Au2Cs2Br5I (Fmm2) by PBE0 => theoretical minimum direct band gap 1.696 eV
HfZrSe4 (P21/m) by HSE06@PBE => theoretical minimum direct band gap 1.632 eV
Nb3Ta3Br16 (Cm), (001) in-plane biaxial strain of +1%, no out-of-plane cell relaxation by rSCAN (remark: doubtful: the gap is so narrow that the bands may be crossed or inverted) => theoretical minimum direct band gap 0.083 eV
SnPt2S6 (P-31m), -1% biaxial strain in the (0001) plane by LDA => theoretical minimum direct band gap 0.991 eV
W4Se5Te3 (Cm) by r²SCAN0 => theoretical minimum direct band gap 1.978 eV
NbYO4 (P2_1/c), (100)-plane biaxial strain: -1.5% by r2SCAN => theoretical minimum direct band gap 2.665 eV; vs experimental value: unstrained NbYO4 (C2/c): band gap 4.1 eV
ZrHf3Se8 (Amm2), (001)-plane biaxial strain: -1% by PBE (remark: doubtful: the gap is so narrow that the bands may be crossed or inverted) => theoretical minimum direct band gap 0.144 eV
K2CO3 (P6_3/mmc), [0001] axis strained by +3%, remaining dimensions unchanged by HSE06@PBE => theoretical minimum direct band gap 4.929 eV
GeSi3O8 (Immm), shear strain of +6.75% between the [010] and [100] directions by PBE0@PBE => theoretical minimum direct band gap 6.620 eV
cinnabar HgTe by HSE06 => theoretical minimum direct band gap 0.970 eV; vs experimental value: HgTe (F-43m): band gap 0.0 eV (300 K)
MgCd5S5Se (P31m) by rSCAN => theoretical minimum direct band gap 1.801 eV
GaInN2 (Cm), under uniaxial strain of -0.8% in the [100] direction by PBE0@PBE => theoretical minimum direct band gap 1.886 eV; vs experimental value: In0.5Ga0.5N (alloy, wurtzite, P63mc): band gap 1.75 eV (film, 295 K, optical absorption)
Cu5In3O4 (C2), (001) in-plane biaxial strain of +2%, no out-of-plane cell relaxation by r²SCANh (remark: doubtful) => theoretical minimum direct band gap 0.638 eV
SrLi4N2 (I4_1/amd), (001)-plane biaxial strain: -0.5% by PBEsol => theoretical minimum direct band gap 1.241 eV
SnLi8O6 (P6_3cm) by PBE0@PBE => theoretical minimum direct band gap 5.025 eV
AgSrSF (P4/nmm) by LAK => theoretical minimum direct band gap 2.030 eV